## rock-salt AgCl (space group Fm-3m), +1.5% uniaxial deformation along [110]
GW (G₀W₀@PBE) results
computed band gap: 2.12 eV
observed: unstrained AgCl (rock-salt, Fm-3m): band gap = 3.2 eV (300 K, indirect)

## Mg2SiSe6S, 2D sheet, biaxial strain ε∥ = +1.5%
GGA-PBE results
remark: doubtful: the cells may differ in a second way, such as a distortion that only some of them made, so their differences needn't come from the stated change
electron affinity: 5.24 eV

## LaCuOSe (space group P4/nmm), biaxial ε∥ = -0.8%, (001) plane
GGA-PBEsol results
remark: without LO-TO splitting
highest zone-center phonon: 447 cm⁻¹

## ordered Mg0.5Hg0.5Br2, 2D sheet
r²SCAN results
electron affinity: 4.79 eV

## SiSn (space group Pmma), -3% uniaxial strain along [010]
WC results
energy relative to the unstrained cell: 7.750 meV/atom
uniaxial stress, positive in tension: -3.041 GPa

## 2H-SiC (space group P6_3mc), +2.4% biaxial strain parallel to (10-10), zero out-of-plane strain
GW (G₀W₀@PBE) results
computed band gap: 3.01 eV
observed: unstrained SiC (2H, P63mc): band gap = 3.3 eV

## TiRuP (space group P-62m)
GGA-PBEsol results
computed band gap: 0.00 eV
observed: band gap = 0 eV (a metal, no gap)

## CaZn2O3 (space group C2)
GGA-PBEsol results
formation energy: -1.93 eV per atom

## Sc2TaVO8 (space group I-4), biaxial ε∥ = -3%, (001) plane
r²SCAN results
lattice constant a: 4.787 Å
lattice constant c: 10.80 Å
density: 6.037 g/cm³
mean distance to the nearest neighbour: 1.846 Å
shortest distance from O to its first shell of neighbours: 1.716 Å
longest distance from O to its first shell of neighbours: 2.231 Å

## ordered Al0.5Ga0.5Sb (space group P3m1)
PET-OMAD-S (machine-learned potential) results
remark: without LO-TO splitting
highest zone-center phonon: 310 cm⁻¹

## CuAu-I-type MnPt, biaxial ε∥ = +2%, (001) plane
PET-OMat-S (machine-learned potential) results
remark: doubtful: it relaxed to a cell whose proportions differ from the given one's by over 8%
volume: 15.2 Å³ per atom
observed: unstrained MnPt (P4/mmm): volume = 14.66 Å³/atom (diffraction)

## MgZnO2 (space group R-3m), -4.5% biaxial strain in the (0001) plane
GGA-PBEsol results
remark: without LO-TO splitting
highest zone-center phonon: 579 cm⁻¹

## AuAlSe2 (space group R3m)
LAK results
density of states within about 0.2 eV of the Fermi level: 0.140 states/eV per atom

## Ti4MoN3 (space group P6_3/mmc)
GGA-PBEsol results
density of states within about 0.4 eV of the Fermi level: 0.597 states/eV per atom

## TiCl2, 2D sheet
LDA results
density of states within about 0.2 eV of the Fermi level: 0.595 states/eV per atom

## Co4GeSi3 (space group R3)
GGA-PBE results
remark: doubtful: it includes the strain energy of another functional's geometry
formation energy: -0.46 eV per atom